According to B3LYP, the Br(O) defect (site 3 of 4) in NbVO5 (space group Pnma, no. 62) (1/20 substitution) (remark: doubtful: a hybrid seldom loses a moment, so this one has probably kept a false state from its start) has a calculated maximum gap around the Fermi energy of 3.127 eV, a calculated E_LUMO − E_HOMO of 0.000 eV, a net spin magnetization integrated over the cell of 0.000 μB and a largest local magnetic moment (spin contribution) of 0.006 μB.
According to SCAN+rVV10, Sc2GaAl2N5 (space group Imm2, no. 44) has a calculated maximum gap around the Fermi energy of 2.825 eV and a calculated E_LUMO − E_HOMO of 2.825 eV.
At the mBJ level, the Zn(Li) defect (site 1 of 2) in Li2BeSiSe4 (space group I-4, no. 82) (with 10% zinc) shows a calculated maximum gap around the Fermi energy of 3.383 eV and a calculated E_LUMO − E_HOMO of 0.000 eV.
At the HSE06 level, the Ir(Ge) defect in cristobalite-type GeO2 (space group P41212, no. 92) (1/8 substitution) shows a calculated maximum gap around the Fermi energy of 2.642 eV, a calculated E_LUMO − E_HOMO of 2.642 eV, a net spin magnetization integrated over the cell of 3 μB and a largest local magnetic moment (spin contribution) of 1.918 μB. When undoped GeO2 (rutile, P42/mnm) is measured, the band gap is 4.68 eV.
According to HSE06, the Pb(Bi) defect in RbLi2BiCl6 (space group R-3, no. 148) (1/4 substitution) has a calculated maximum gap around the Fermi energy of 3.267 eV, a calculated E_LUMO − E_HOMO of 0.893 eV, a net spin magnetization integrated over the cell of 1 μB and a largest local magnetic moment (spin contribution) of 0.229 μB.
At the HSE06 level, trigonal GeSb4Te7 shows a calculated maximum gap around the Fermi energy of 0.575 eV and a calculated E_LUMO − E_HOMO of 0.575 eV. Measurements on GeSb4Te7 (amorphous) find an optical gap of 0.5 eV (film, optical transmission).
According to r²SCAN+rVV10, the Fe(Cu) defect in RaCuB2O5 (space group C2, no. 5) (1/6 substitution) has a calculated maximum gap around the Fermi energy of 1.261 eV and a calculated E_LUMO − E_HOMO of 0.061 eV.
According to DD-PBE0, the Fe(Ge) defect in α-GeSe (1/16 substitution) has a calculated maximum gap around the Fermi energy of 1.034 eV, a calculated E_LUMO − E_HOMO of 1.034 eV, a net spin magnetization integrated over the cell of 4 μB and a largest local magnetic moment (spin contribution) of 3.326 μB. Measurements on undoped GeSe (orthorhombic, Pnma) find a band gap of 1.16 eV.
According to B1WC, the Mn(Cu) defect in CuAu-ordered CuInS2 (1/8 substitution) (remark: doubtful: the moment doesn't fit the electron count, so bands are partly filled on this k-mesh) has a calculated maximum gap around the Fermi energy of 0.635 eV, a calculated E_LUMO − E_HOMO of 0.000 eV, a net spin magnetization integrated over the cell of 4.75 μB and a largest local magnetic moment (spin contribution) of 4.287 μB. Measurements on undoped CuInS2 (chalcopyrite, I-42d) find a band gap of 1.5 eV (298 K).
According to HSE12, β-Ga2O3 (space group C2/m, no. 12) has a calculated maximum gap around the Fermi energy of 4.801 eV and a calculated E_LUMO − E_HOMO of 4.801 eV. As measured, it has a band gap of 4.71 eV (beta, monoclinic, single crystal, optical transmission).
At the DD-RSH-CAM level, the v(C)[0] defect in Cs2LiCoC6N6 (space group Fm-3m, no. 225) (32-site supercell) shows a calculated maximum gap around the Fermi energy of 7.203 eV, a calculated E_LUMO − E_HOMO of 7.203 eV, a net spin magnetization integrated over the cell of 2 μB and a largest local magnetic moment (spin contribution) of 1.506 μB.
According to HSE12, a neutral S vacancy (next to 1 Pt and 2 Sn) in a sheet of Sn2PtS6 (27-atom cell) has a calculated maximum gap around the Fermi energy of 2.065 eV and a calculated E_LUMO − E_HOMO of 2.065 eV.